Simulation summary

compound	space group	theory	remark	result	expt.
SrZrO3	Pnma	rVV10	-	cell length a 5.893 angstrom; b 8.279 angstrom; unit cell dimension c 5.839 angstrom	a = 4.101 Å (perovskite, on the paper's own axes)
OsCa₃LiO₆	R3̄c	vdW-DF-cx	-	cell length a 9.203 angstrom; unit cell dimension c 10.723 angstrom	a = 9.274, c = 10.78 Å (290 K, diffraction)
scheelite-type WBaO₄	I4₁/a	HSE06	-	cell length a 5.657 angstrom; unit cell dimension c 12.725 angstrom	a = 5.604, c = 12.708 Å (X-ray powder diffraction)
BeAlSiO₅H	P2₁/c	optB88-vdW	-	cell length a 4.660 angstrom; b 14.401 angstrom; unit cell dimension c 4.810 angstrom; unit cell parameter beta 100.24 degrees	c = 4.633 Å (euclase, monoclinic, single crystal, 300 K, P21/a setting, single-crystal XRD, on the paper's own axes)
marcasite-type RuSb₂	-	B3LYP	-	cell length a 6.019 angstrom; b 6.796 angstrom; unit cell dimension c 3.266 angstrom	a = 5.951, b = 6.674, c = 3.179 Å (X-ray diffraction, on the paper's own axes)
NbCo3	P63mc	optB86b-vdW	-	cell length a 4.675 angstrom; unit cell dimension c 15.312 angstrom	-
α-Mg₃Sb₂	-	optB86b-vdW	-	cell length a 4.565 angstrom; unit cell dimension c 7.238 angstrom	a = 4.582, c = 7.244 Å (hexagonal)
defect chalcopyrite Ga₂CdS₄	I4̄	HSEsol	-	cell length a 5.536 angstrom; unit cell dimension c 10.130 angstrom	a = 5.553, c = 10.172 Å
sillenite-type Bi₁₂SiO₂₀	-	vdW-DF3-opt2	-	cell length a 10.124 angstrom	a = 10.103 Å (single crystal)
V₃BiPb₃O₁₂	Cc	rev-vdW-DF2	-	cell length a 10.812 angstrom; b 15.286 angstrom; unit cell dimension c 9.358 angstrom; unit cell parameter beta 125.29 degrees	-
Sb₂O₅	C2/c	optB88-vdW	-	cell length a 12.840 angstrom; b 4.868 angstrom; unit cell dimension c 5.498 angstrom; unit cell parameter beta 103.69 degrees	a = 12.65, b = 4.78, c = 5.42 Å (powder, X-ray diffraction, on the paper's own axes)
Ca₄GdO₁₀B₃	Cm	rVV10	-	cell length a 8.120 angstrom; b 16.121 angstrom; unit cell dimension c 3.566 angstrom; unit cell parameter beta 101.13 degrees	a = 8.105, b = 16.032, c = 3.56 Å (295 K, powder XRD, on the paper's own axes)
orthorhombic Sb₂Se₃	-	BEEF-vdW	-	cell length a 12.854 angstrom; b 4.060 angstrom; unit cell dimension c 11.891 angstrom	a = 11.68 Å (300 K, on the paper's own axes)
hexagonal CrH	P6₃/mmc	B3LYP	-	cell length a 2.950 angstrom; unit cell dimension c 4.755 angstrom	a = 2.727 Å (hcp)
Ni3(BO3)2	Pnnm	revPBE+D3	D3 may have made this false	cell length a 4.474 angstrom; b 5.433 angstrom; unit cell dimension c 8.305 angstrom	a = 4.459, b = 5.396, c = 8.297 Å (diffraction, on the paper's own axes)
C49 ZrSi₂	-	PBE0	-	cell length a 3.684 angstrom; b 14.754 angstrom; unit cell dimension c 3.647 angstrom	a = 3.698, b = 14.761, c = 3.665 Å (X-ray powder diffraction, on the paper's own axes)
rock-salt YS	-	B3LYP	-	cell length a 5.577 angstrom	a = 5.496 Å (cubic)
L12 Pd₃La	Pm3̄m	LDA	-	cell length a 4.110 angstrom	a = 4.234 Å (diffraction)
scheelite GdLiF₄	-	HSE06+D3	-	cell length a 5.172 angstrom; unit cell dimension c 10.926 angstrom	-
C1b NiMnSb	-	LDA	-	cell length a 5.752 angstrom	a = 5.905 Å (diffraction)
V₃LiO₈	P2₁/m	BLYP	-	cell length a 7.010 angstrom; b 3.594 angstrom; unit cell dimension c 12.044 angstrom; unit cell parameter beta 104.69 degrees	-
matlockite-type SrClF	P4/nmm	revPBE+D3	-	cell length a 4.137 angstrom; unit cell dimension c 7.011 angstrom	a = 4.126, c = 6.958 Å
baghdadite (ZrCa₃Si₂O₉)	-	r2SCAN	-	cell length a 7.374 angstrom; b 10.181 angstrom; unit cell dimension c 10.425 angstrom; unit cell parameter beta 91.09 degrees	-
PbO	P4/nmm	r2SCAN+D3	-	cell length a 3.981 angstrom; unit cell dimension c 5.075 angstrom	a = 3.972, c = 5.018 Å